Simulation summary

[MACE-MPA-0 (machine-learned potential)] Lu2TaNbO8 (P2): atomic volume = 12.7 A^3/atom
[PBE+D3(BJ)] (110)-oriented aluminium nitride surface (F-43m), 6.2 Å thick layer: calculated band gap = 2.41 eV; vs measured: bulk AlN (zinc blende, F-43m): band gap 5.34 eV (indirect)
[LDA] indium monochloride, (001)-oriented film, around 9 angstroms thick, outermost indium swapped out for gold: ionization potential = 6.56 eV
[r2SCAN] SiGe (P1), neutral germanium vacancy (site 2 of 4), 32-atom supercell, Ge-rich conditions (remark: doubtful: it includes the strain energy of another functional's geometry): energy of formation = 3.30 eV
[PBE] (110)-oriented Ti2ZrN3 surface (I4/mmm), 4.4 Å thick layer: mean density of states in a window of roughly ±0.2 eV centred on EF = 0.498 states/eV per atom
[HSE06] lithium magnesium nitride, (101)-oriented film, around 12 angstroms thick, outermost lithium swapped out for copper: electron affinity (EA) = 1.98 eV
[TPSS] BiSbSeTe2 (Cm): calculated gap between the highest occupied and lowest unoccupied levels = 0.156 eV
[PBE] (100)-oriented alpha-rubidium tetrafluoroaluminate surface (P4/mbm), 10.4 Å thick layer: mean nearest-neighbour (NN) spacing = 1.980 Å, slab thickness between the outermost nuclei = 9.952 Å, shortest interatomic distance d_min = 1.753 Å
[PBE] (11-20)-oriented MgCdSSe surface (P3m1), 8.3 Å thick layer: electron affinity (EA) = 3.96 eV
[HSE06] MoWS3Se (Pm), atomically thin sheet, layer number N = 1 (remark: doubtful): electron affinity (EA) = 3.99 eV
[GFN1-xTB (tight binding)] W3SeS5, sheet: calculated band gap = 2.15 eV
[LDA] (001)-oriented Zr2N surface (P42/mnm), 8.2 Å thick layer: mean density of states in a window of roughly ±0.2 eV centred on EF = 0.837 states/eV per atom
[r2SCAN] LaSO (Cmce): unit-cell edge length a = 13.25 Å, b-axis lattice constant = 5.944 Å, c-axis length = 5.939 Å, crystallographic density Dx = 5.308 g/cc, mean nearest-neighbour (NN) spacing = 2.289 Å, shortest interatomic distance d_min = 2.093 Å; vs measured: a = 13.215, b = 5.943, c = 5.938 Å (diffraction, on the paper's own axes)
[r2SCAN] Zn2MgO3 (Cm): heat of formation = -2.09 eV atom⁻¹
[PBEsol] Sc2O2Se (I4/mmm): VRH shear modulus G = 35.69 GPa, Young's modulus (Voigt–Reuss–Hill average) = 96.24 GPa, ν_VRH = 0.348
[PET-OMAD-S+D3(BJ) (machine-learned potential)] MoWS4 (R3m), indium-for-molybdenum substitution, 1-in-4 replacement: substitution energy E_sub = 4.88 eV
[PBE] Mo3TaS8 (P-6m2): mean density of states in a window of roughly ±0.4 eV centred on EF = 0.172 states/eV per atom
[PW91] AlGa2PSb2 (P3m1), neutral antimony vacancy (next to 4 Ga), 24-site supercell, all Δμ = 0 relative to the elemental phases (remark: doubtful: it includes the strain energy of another functional's geometry): energy of formation = 2.34 eV
[MACE-MPA-0 (machine-learned potential)] ZrHfSi2O8 (I-4m2), germanium-for-silicon substitution (site 1 of 2), 1-in-6 replacement: substitution energy E_sub = 3.76 eV
[PBE] (100)-oriented BiGaNi2 surface (Pmn21), 8.1 Å thick layer: work function = 4.34 eV
[r2SCAN] InBi2SbTe6, zirconium-for-bismuth substitution (site 1 of 2) in a sheet, 1-in-4 replacement (remark: doubtful): cell spin magnetic moment = 0.333 μB, maximum local spin moment = 0.091 μB
[SevenNet-l3i5 (machine-learned potential)] Zn5SSe3Te (Imm2): min. optical phonon freq. at Γ (imag. as negative) = 41.68 cm⁻¹
[PBE] NiRuHf2 (P4/mmm): unit-cell edge length a = 3.204 Å, c-axis length = 6.479 Å, crystallographic density Dx = 12.90 g/cc, mean nearest-neighbour (NN) spacing = 2.779 Å, shortest interatomic distance d_min = 2.772 Å
[LDA] ZrHfCl8 (P2): ΔE_mix vs. P-1 HfCl4 and P-1 ZrCl4 = -0.158 meV/atom